DFT results

PBE gives ScInAlN3 (P-3m1) a lowest zone-centre optic mode frequency (negative when imaginary) of 81.55 1/cm, a mean clamped-ion dielectric constant of 8.762 and an isotropically averaged refractive index n(λ → ∞) of 2.960.
MACE-MPA-0 (machine-learned potential) gives HgSiNP (P3m1) a Hill-averaged shear modulus G_H of 27.31 GPa, a VRH Young's modulus of 74.84 GPa, a second-order elastic constant C11 of 133.2 GPa, a second-order elastic constant C12 of 76.69 GPa, a second-order elastic constant C13 of 65.07 GPa and a second-order elastic constant C33 of 191.9 GPa.
LDA predicts that CaNi2As2 (I4/mmm) has a density of states N(E) averaged over approximately E_F ± 0.2 eV of 0.514 states/eV per atom.
r²SCAN gives tetragonal Fe2Pt3Ni3 (#115) (-3% biaxial strain in the (001) plane) a net spin moment of 1.25 μB per atom.
PBEsol gives tetragonal LiAgIn2Te4 (#82) a hole effective mass (harmonic mean over directions) of 0.229 m0, a Hill-averaged shear modulus G_H of 12.16 GPa, a VRH Young's modulus of 32.54 GPa, a second-order elastic constant C11 of 42.95 GPa and a second-order elastic constant C12 of 27.82 GPa.
MACE-MPA-0 (machine-learned potential) predicts that tetragonal SnHgS2 (#123) has a formation enthalpy of -0.20 eV atom⁻¹.
PBEsol predicts that tetragonal ordered CuGa0.5Al0.5Te2 (#82) (-0.5% biaxial strain in the (001) plane) has a cell volume per atom of 26.7 Å^3/atom.
r²SCAN gives tetragonal Sr2AlTaO6 (#123) (at 2 GPa) a (V − V_0)/V_0 of -1.049 %.
vdW-DF-cx gives AgRu3Si2 (P6/mmm) (remark: doubtful) a density of states N(E) averaged over approximately E_F ± 0.2 eV of 1.208 states/eV per atom.
PBE+D3(BJ) predicts that monoclinic NbW3S3Se5 (#6) (+2.4% biaxial strain in the (001) plane) has a maximum first-shell bond length around niobium of 2.604 angstrom and a strain along the (001) plane normal of -0.764 %.
LDA gives rhombohedral VW2N3 (#155) (R32 order with 42% unlike pairs) a cell volume per atom of 9.3 Å^3/atom.
PBEsol gives Ca6BiSbN2 (Fm-3m) (remark: without LO-TO splitting) a top zone-centre optical mode of 417 1/cm.
PBE gives SrSc2HfO6 (Imm2) a conduction-band effective mass of 1.39 m0.
As measured, CsPbBr3 (orthorhombic, Pnma) has a density of 4.87 g/cm³ (300 K). PBE gives orthorhombic CsPbBr3 (#38) a ρ_calc of 4.582 g/cm^3, an average nearest-neighbor distance of 3.176 angstrom, a lattice constant a of 6.087 angstrom, a unit-cell parameter b of 11.75 angstrom, a lattice parameter c of 11.75 angstrom and a shortest Pb nearest-neighbor distance of 3.024 angstrom.
r²SCAN gives cubic Se (#221) a density of states N(E) averaged over approximately E_F ± 0.2 eV of 0.475 states/eV per atom and a Fermi-surface average of v_F of 16.38 10⁵ m/s.
PBE predicts that an isolated sheet of GaSbSeTe2 has a calculated bandgap energy of 0.70 eV.
When TiFe2Sn (Fm-3m) is measured, the volume is 13.96 Å³/atom (diffraction). LDA predicts that full-Heusler TiFe2Sn has a cell volume per atom of 12.9 Å^3/atom.
Measurements on VN (cubic, Fm-3m) find a density of 6.11 g/cm³. r²SCAN gives hexagonal VN (#186) a ρ_calc of 5.089 g/cm^3, an average nearest-neighbor distance of 1.860 angstrom, a lattice constant a of 2.995 angstrom, a lattice parameter c of 5.455 angstrom and an average distance from the V site to its 4 nearest neighbors of 1.916 angstrom.
PBEsol gives monoclinic ordered NbAs0.5P0.5 (#8) (+2% uniaxial strain along [001], other dimensions held) a calculated bandgap energy of 0.00 eV.
In experiments on unstrained NiS (P63/mmc), the volume is 13.71 Å³/atom (300 K, diffraction). r²SCAN gives α-NiS (#194) (+2.4% biaxial strain in the (0001) plane) a cell volume per atom of 13.5 Å^3/atom.
PET-MAD-S 1.6 (machine-learned potential) gives tetragonal Ag2B (#136) (remark: without LO-TO splitting) a top zone-centre optical mode of 491 1/cm.
Experimentally, GaAs (zincblende, F-43m) has a band gap of 1.4 eV. PBE predicts that WZ GaAs has a calculated bandgap energy of 0.17 eV.
PBEsol predicts that orthorhombic ordered SnW0.5Mo0.5S4 (#25) has a lattice constant a of 3.363 angstrom, a unit-cell parameter b of 10.65 angstrom, a lattice parameter c of 6.525 angstrom, a ρ_calc of 5.499 g/cm^3 and an average nearest-neighbor distance of 2.427 angstrom.
revTPSS predicts that PbOsPAs (P3m1) has a density of states N(E) averaged over approximately E_F ± 0.2 eV of 0.613 states/eV per atom and a Fermi-surface average of v_F of 4.734 10⁵ m/s.